DFT results

* NiSnS2 (No. 164): MACE-MPA-0 (machine-learned potential) volume 18 Å³/atom
* Ga4Al3SbAs6 (No. 160), external pressure of 1.5 GPa: DFT-PBEsol volume 23 Å³/atom
* Ir2P (diiridium phosphide) (No. 225): DFT-PBE volume 15 Å³/atom; vs experiment: volume = 14.19 Å³/atom (diffraction)
* L10 iron palladium: DFT (r2SCAN) volume 14 Å³/atom
* ZrSnO4 (No. 30): DFT (r2SCAN) volume 12 Å³/atom
* KPd2O3 (No. 166), +0.5% biaxial strain parallel to (0001): DFT-PBE volume 17 Å³/atom; vs experiment: unstrained KPd2O3 (R-3m): volume = 16.66 Å³/atom (293 K, diffraction)
* La4Ti3O12 (No. 148): CHGNet 0.3.0+D3(BJ) (machine-learned potential) volume 12 Å³/atom; vs experiment: volume = 12.33 Å³/atom (diffraction)
* HfMoZrWO8 (P2): DFT (LDA) (remark: doubtful) volume 13 Å³/atom
* NbVO5 (No. 8), -1.2% biaxial strain parallel to (010): MACE-MPA-0 (machine-learned potential) volume 14 Å³/atom
* CrBr2 (chromium dibromide) (No. 2): PBE+D3(BJ) volume 26 Å³/atom
* TiTaNb2Co8 (No. 160), -1.5% biaxial strain parallel to (0001): DFT-PBEsol volume 12 Å³/atom
* AuO2 (gold dioxide) (No. 227): DFT-PBE volume 17 Å³/atom
* Li2ScTaS4 (No. 10): DFT-PBE volume 17 Å³/atom
* ordered W0.5Mo0.5O3 (No. 38), external pressure of 6 GPa: DFT-PBE volume 14 Å³/atom
* Mg2SiO4 (magnesium orthosilicate) (No. 55): SevenNet-l3i5 (machine-learned potential) volume 9 Å³/atom; vs experiment: Mg2SiO4 (Pnma): volume = 10.34 Å³/atom (diffraction)
* Cs3NbO8 (No. 121): MACE-MPA-0 (machine-learned potential) volume 20 Å³/atom
* CsCl-type CsI (Pm-3m), at 3 GPa: PET-OMat-S (machine-learned potential) volume 42 Å³/atom; vs experiment: CsI (Pm-3m) at ambient pressure: volume = 47.62 Å³/atom (diffraction)
* ordered AlP0.5As0.5 (No. 31): GFN1-xTB (tight binding) volume 21 Å³/atom
* cubic perovskite cesium magnesium fluoride: DFT (r2SCAN) volume 15 Å³/atom
* Al2NP (No. 160), +1% biaxial strain parallel to (11-20): DFT (LDA) volume 15 Å³/atom
* ScV5Ge5 (No. 12): DFT-PBE volume 15 Å³/atom
* SnGeSSe (No. 160): DFT (LDA) volume 22 Å³/atom
* WMo3O12 (Pm): vdW-DF volume 14 Å³/atom
* Hf3WC4 (No. 221): DFT-PBEsol volume 12 Å³/atom